Th3InN [Pm-3m] / PBEsol, at 300 K with vibrations / mean atomic volume at T = 300 K from the PBEsol functional with lattice vibrations: 24.39 Å³ per atom
rock-salt SnTe [Fm-3m] / PBEsol, at 300 K with vibrations / mean atomic volume at T = 300 K from the PBEsol functional with lattice vibrations: 31.60 Å³ per atom [expt.: volume 31.55 Å³/atom (diffraction)]
Na3AgO2 [Ibam] / PBEsol, at 300 K with vibrations / mean atomic volume at T = 300 K from the PBEsol functional with lattice vibrations: 14.87 Å³ per atom [expt.: volume 14.68 Å³/atom (diffraction)]
Ca2Pd4GeAs [Pmn21] / PBEsol, at 300 K with vibrations / mean atomic volume at T = 300 K from the PBEsol functional with lattice vibrations: 18.26 Å³ per atom
Ba2ClF3 [P4/nmm] / PBEsol, at 300 K with vibrations / mean atomic volume at T = 300 K from the PBEsol functional with lattice vibrations: 21.34 Å³ per atom
BaZnPF [P4/nmm] / PBEsol, at 300 K with vibrations / mean atomic volume at T = 300 K from the PBEsol functional with lattice vibrations: 19.95 Å³ per atom [expt.: volume 20.42 Å³/atom (293 K, diffraction)]
Li2RhPb [F-43m] / PBEsol, at 300 K with vibrations / mean atomic volume at T = 300 K from the PBEsol functional with lattice vibrations: 16.14 Å³ per atom
strontium molybdate [P-4] / PBEsol, at 300 K with vibrations / mean atomic volume at T = 300 K from the PBEsol functional with lattice vibrations: 14.97 Å³ per atom [expt.: SrMoO4 (I41/a): volume 14.55 Å³/atom (diffraction)]
AlCrO3 [R-3] / PBEsol, at 300 K with vibrations / mean atomic volume at T = 300 K from the PBEsol functional with lattice vibrations: 9.10 Å³ per atom
Rb2Lu3AuO6 [R-3m] / PBEsol, at 300 K with vibrations / mean atomic volume at T = 300 K from the PBEsol functional with lattice vibrations: 15.94 Å³ per atom
GdCrB4 [Cmmm] / PBEsol, at 300 K with vibrations / mean atomic volume at T = 300 K from the PBEsol functional with lattice vibrations: 9.76 Å³ per atom
TbAgO2 [R-3m] / PBEsol, at 300 K with vibrations / mean atomic volume at T = 300 K from the PBEsol functional with lattice vibrations: 16.54 Å³ per atom
lithium aluminate [I-42d] / PBEsol, at 300 K with vibrations / mean atomic volume at T = 300 K from the PBEsol functional with lattice vibrations: 10.31 Å³ per atom [expt.: LiAlO2 (P41212): volume 10.43 Å³/atom (345 K, diffraction)]
PaPbSb [P4/nmm] / PBEsol, at 300 K with vibrations / mean atomic volume at T = 300 K from the PBEsol functional with lattice vibrations: 27.41 Å³ per atom
rhombohedral cesium lead fluoride / PBEsol, at 300 K with vibrations / mean atomic volume at T = 300 K from the PBEsol functional with lattice vibrations: 22.49 Å³ per atom [expt.: volume 21.84 Å³/atom (diffraction)]
Li5Cu3S4 [Pm] / PBEsol, at 300 K with vibrations / mean atomic volume at T = 300 K from the PBEsol functional with lattice vibrations: 13.73 Å³ per atom
alpha-cesium chloride [Pm-3m] / PBEsol, at 300 K with vibrations / mean atomic volume at T = 300 K from the PBEsol functional with lattice vibrations: 35.31 Å³ per atom [expt.: volume 35.04 Å³/atom (diffraction)]
ScHfIr8 [Amm2] / PBEsol, at 300 K with vibrations / mean atomic volume at T = 300 K from the PBEsol functional with lattice vibrations: 14.90 Å³ per atom
K2MgF4 [I4/mmm] / PBEsol, at 300 K with vibrations / mean atomic volume at T = 300 K from the PBEsol functional with lattice vibrations: 15.20 Å³ per atom
HfIrAl [Pnma] / PBEsol, at 300 K with vibrations / mean atomic volume at T = 300 K from the PBEsol functional with lattice vibrations: 16.93 Å³ per atom
Ni3Al7 [Im-3m] / PBEsol, at 300 K with vibrations / mean atomic volume at T = 300 K from the PBEsol functional with lattice vibrations: 14.54 Å³ per atom
NaLiS [P4/nmm] / PBEsol, at 300 K with vibrations / mean atomic volume at T = 300 K from the PBEsol functional with lattice vibrations: 17.77 Å³ per atom
YPdPb [P-62m] / PBEsol, at 300 K with vibrations / mean atomic volume at T = 300 K from the PBEsol functional with lattice vibrations: 22.28 Å³ per atom
TlAgCdSe2 [P2/m] / PBEsol, at 300 K with vibrations / mean atomic volume at T = 300 K from the PBEsol functional with lattice vibrations: 26.37 Å³ per atom